DFT results

We ran DFT (LDA) on PtNi5Sn2 in I4/mmm, no. 139 (remark: doubtful: the average over energy may be far from the value at the Fermi level itself, and can even change the other way) and found that its DOS within ~0.2 eV of EF is 0.529 states/eV per atom.

When PbBr3 in C2/m is calculated with r²SCAN+rVV10, the atomic volume is 33.2 Å3/atom.

We ran DFT-PBEsol on Cd4Pb2SSe5 in P3m1, no. 156 (constrained to the Cd4Hg2SSe5 lattice) and found that its theoretical smallest direct gap is 1.134 eV.

When ScGaN2 in R3m, no. 160 is calculated with TM (remark: doubtful: the cell isn't fully relaxed), the atomic volume is 13.0 Å3/atom.

When KCuO in I4/mmm, no. 139 (-1.5% isotropic strain within the (001) plane) is calculated with r²SCAN+D3(BJ), the atomic volume is 18.6 Å3/atom. In the lab, unstrained KCuO (I4/mmm) shows a volume of 19.82 Å³/atom (diffraction).

We ran PET-OMat-S (machine-learned potential) on Ba4Mg2PdAuSn4 in Imm2, no. 44 and found that its lowest zone-center optical phonon frequency (negative if imaginary) is 40.24 cm^-1.

We ran DFT-PBEsol on Ba2CuZnO4 in P4/mmm, no. 123 (remark: without LO-TO splitting) and found that its top zone-centre optical mode is 758 cm^-1.

We ran GFN1-xTB (tight binding) on InGa3P2As2 in Cm, no. 8 (remark: without LO-TO splitting) and found that its top zone-centre optical mode is 339 cm^-1.

When AgSnSb in F-43m, no. 216 (under uniaxial strain of +2.25% in the [001] direction, other dimensions fixed) is calculated with DFT (LDA) (remark: without LO-TO splitting), the top zone-centre optical mode is 111 cm^-1.

We ran PET-OMat-S (machine-learned potential) on LiMoCl6 in R-3 and found that its compression modulus is 12 GPa.

When Ba3CaSbTe2Cl in Immm is calculated with hybrid DFT (HSE06) (remark: doubtful: the cell and its end members may not have kept one structure), the mixing enthalpy with respect to I4/mmm Ba4SbTe2Cl and I4/mmm Ca4SbTe2Cl is 38.65 meV per atom.

We ran PET-OMAD-S (machine-learned potential) on HfV2Al4 in I4/mmm and found that its compression modulus is 123 GPa.

We ran MS2 on RuNiCu2Al4 in Pmmm, no. 47 and found that its formation energy from the elements is -0.49 eV/atom.

We ran MS1 on In4N3P in P3m1, no. 156 and found that its atomic volume is 18.0 Å3/atom.

We ran DFT (r2SCAN) on Li2CdSiS2Te2 in Fmm2, no. 42 and found that its highest Γ-point phonon frequency of the simulation cell is 468.0 cm^-1.

When C40 VSi2 in P6222 is calculated with SevenNet-l3i5 (machine-learned potential), the lowest zone-center optical phonon frequency (negative if imaginary) is 122.0 cm^-1.